diffusion Monte Carlo on cohesion (with LDA's fixed nodes) predicts that As2Se3 (P-3m1, trigonal) has an E_coh (DMC) of 2.70 eV/atom. As measured, As2Se3 (phase not stated) has a cohesive energy of 2.93 eV per atom (heats of formation). r2SCAN+U predicts that FeF3 (C2, monoclinic) has a ρ of 3.75 g cm⁻³ and a decomposition energy (negative if stable) of 127 meV atom⁻¹. In experiments on FeF3 (D0_12, R-3c), the density is 3.52 g/cm³. GGA-PBE predicts that VPb2O2F5 (P-1, triclinic) has a volume per atom of 15.3 Å3/atom. In the lab, VPb2O2F5 (P-1) shows a volume of 14.36 Å³/atom (100 K, diffraction). r²SCAN predicts that RhThH5 (P21, monoclinic) has a ΔHf of -0.45 eV/atom. r²SCAN gives KB2F7 (P21/c) a volume per atom of 13.4 Å3/atom. r²SCAN predicts that Au2PtLiO4 (P2/m, monoclinic) has a ρ of 11.21 g cm⁻³, a decomposition energy (negative if stable) of 4 meV atom⁻¹ and an electronic density of states at the Fermi level N(EF) of 0.45 per eV per atom. r2SCAN+rVV10 gives RbAuSe3 (C2/c) a volume per atom of 29.6 Å3/atom. HSE predicts that InBiRa2O5 (Cc, monoclinic) has a calculated minimum direct energy gap of 1.60 eV. r²SCAN gives NiAs-type FeN (P63/mmc, hexagonal) a ρ of 6.69 g cm⁻³, a decomposition energy (negative if stable) of 172 meV atom⁻¹, a cohesive energy (E_coh) of 4.70 eV/atom and an electronic density of states at the Fermi level N(EF) of 0.26 per eV per atom. r²SCAN gives Y3Pt3As2 (P-62m) a ΔHf of -1.34 eV/atom. GGA-PBE gives La2NaPS2 (P-3m1, trigonal) (compare: mixture) a volume per atom (PBE) of 26.52 Å3/atom and a formation energy ΔEf at the Perdew–Burke–Ernzerhof level of -1.773 eV/atom. GGA-PBE predicts that HfU3Sb5 (P63/mcm, hexagonal) has a ΔHf of -0.40 eV/atom. HSE predicts that δ-AlLiO2 has a ΔHf of -2.80 eV/atom. In the lab, AlLiO2 (γ, P41212) shows a formation enthalpy of -1188.7 kJ/mol (298.15 K, solution calorimetry). r2SCAN+rVV10 gives LiBiTe2 (R-3m) a ΔHf of -0.60 eV/atom. r²SCAN gives LiV3B2O12C2 (P-1, triclinic) a volume per atom of 9.0 Å3/atom. r2SCAN+rVV10 predicts that MnBr2·2H2O (C2/m, monoclinic) has a calculated band gap of 3.45 eV. GGA-PBE predicts that ScF3 (Fd-3m, cubic) has a ρ of 2.06 g cm⁻³, a decomposition energy (negative if stable) of 24 meV atom⁻¹ and a cohesive energy (E_coh) of 5.84 eV/atom. When ScF3 (Pm-3m) is measured, the density is 2.5 g/cm³ and the cohesive energy is 5.86 eV per atom (heats of formation). r²SCAN gives Fe4MnB2P (I4/mcm, tetragonal) a net magnetic moment μ of 1.40 μB/atom. Experiment gives Fe4MnB2P (alloy, tetragonal Cr5B3 type, I4/mcm) a saturation moment per atom of 0.9387 μB (5 K, SQUID magnetometry). HSE predicts that orthorhombic ZnAs has a calculated minimum direct energy gap of 1.40 eV. r²SCAN predicts that TaHf2LuO8 (P1, triclinic) has a ρ of 10.41 g cm⁻³ and a cohesive energy (E_coh) of 7.60 eV/atom. HSE predicts that Cs2LiFeC6N6 (Fm-3m, cubic) has a calculated band gap of 2.64 eV. r²SCAN predicts that Ti2LiO4 (Imm2, orthorhombic) has a net magnetic moment μ of 0.00 μB/atom. r²SCAN predicts that WBi2O6 (Fmm2, orthorhombic) has a volume per atom of 14.0 Å3/atom. Experiment gives WBi2O6 (Pca21) a volume of 13.55 Å³/atom (diffraction). r2SCAN+rVV10 gives V2O2F (C2/m, monoclinic) a ΔHf of -2.72 eV/atom. HSE predicts that CdAg2O4 (I41/a, tetragonal) has a calculated minimum direct energy gap of 2.16 eV. G0W0@r2SCAN (with r2SCAN's spin-orbit coupling added) gives BiTeI (C2/m) a calculated min. direct gap (G0W0, incl. SOC) of 1.23 eV and a calculated Eg,dir − Eg (G0W0+SOC) of 0.16 eV. r²SCAN gives Cs2TeAt6 (Fm-3m, cubic) a ΔHf of -0.80 eV/atom. r2SCAN+rVV10 gives CrNaS2 (P-3m1, trigonal) a largest atom-resolved magnetic moment of 2.79 μB, a μ0M of 0.00 T and a magnetic energy difference ΔE = E_other − EFM (lowest-energy other order) of -0.6 meV per magnetic atom. In experiments on CrNaS2 (R-3m), the ordered moment is 2.48 μB (for Cr, powder neutron diffraction). HSE gives Li3SBr (R3c, rhombohedral) a calculated minimum direct energy gap of 5.19 eV. r2SCAN+D4 predicts that patrónite (VS4) has a ρ of 2.79 g cm⁻³ and a decomposition energy (negative if stable) of -30 meV atom⁻¹. In the lab, VS4 (C2/c) shows a density of 2.834 g/cm³ (patronite, calculated from cell, X-ray). r²SCAN predicts that InCd2Ge2N5 (C2221, orthorhombic) has a volume per atom of 13.5 Å3/atom. r²SCAN predicts that CsRu(PO4)2 (C2/m) has a volume per atom of 15.5 Å3/atom.